DFT results

HfSi$_{5}$N$_{8}$ (I$\bar{4}$, tetragonal), (001) in-plane biaxial strain of +3% | GLLB-SC | computed direct band gap: 5.284 eV
WS$_{2}$, freestanding sheet, in-plane ε$_{xx}$ = ε$_{yy}$ = +0.5% | LDA | computed direct band gap: 1.715 eV
LaHfNbO$_{6}$ (P312, trigonal) | PBEsol | computed direct band gap: 3.851 eV
Ba$_{4}$O$_{2}$TeSe (Amm2, orthorhombic), keeping the Sr$_{4}$O$_{2}$TeSe lattice | HSE06 | computed direct band gap: 2.430 eV | optical transition energy (median): 7.013 eV
C6H6Se6 (P21/c) | PBEsol+D3 | computed direct band gap: 1.933 eV
foordite Nb$_{2}$SnO$_{6}$ | GW (G0W0 from HSE06) | computed direct band gap: 3.481 eV
Rb2MgIBr3 (Immm), at 4.5 GPa | HSE06 | computed direct band gap: 5.268 eV
Pb$_{2}$HgSSe$_{2}$ (Cmc2$_{1}$, orthorhombic) | HSE06 | computed direct band gap: 2.043 eV | orientationally averaged effective hole mass (harmonic average): 0.426 m₀
Au$_{8}$SF$_{6}$ (R$\bar{3}$, rhombohedral) | r2SCAN (remark: doubtful: the gap is so narrow that the bands may be crossed or inverted) | computed direct band gap: 0.476 eV
Li$_{2}$MgSn (F$\bar{4}$3m, cubic) | HSE06 (remark: doubtful: the gap is so narrow that the bands may be crossed or inverted) | computed direct band gap: 2.124 eV
tetragonal CaTiO$_{3}$ (I4/mcm, tetragonal), uniaxial strain ε = -0.75% along [001] | SCAN0 | computed direct band gap: 4.911 eV [experiment: unstrained CaTiO3 (orthorhombic perovskite, Pnma): smallest direct gap = 3.5 eV (Gamma-Gamma, approximate)]
tetragonal BiOBr, (001) in-plane biaxial strain of -4.5% | MN15 | computed direct band gap: 5.613 eV | optical transition energy (median): 8.531 eV [experiment: unstrained BiOBr (P4/nmm): smallest direct gap = 3.0 eV (293 K, optical absorption)]
K2Zn2STeSe (Cm, monoclinic) | PBEsol0 | computed direct band gap: 3.235 eV
CuGaSi2O6 (R3), +2% biaxial strain in the (0001) plane | HSE06 | computed direct band gap: 2.466 eV | elastic strain energy: 11.77 meV/atom | average of the two in-plane principal stresses (tension taken as positive): 10.71 GPa
rhombohedral double perovskite Ba$_{2}$BiTaO$_{6}$, shear strain of +2.4% between the [1$\bar{1}$00] and [0001] directions | HSE12 | computed direct band gap: 3.952 eV [experiment: Ba2BiTaO6 (R-3): band gap = 3.2 eV (film, 40 nm, optical absorption)]
Ba$_{2}$Ag$_{4}$Sn$_{2}$SeS$_{5}$Te$_{2}$ (P1, triclinic) | vdW-DF | computed direct band gap: 0.605 eV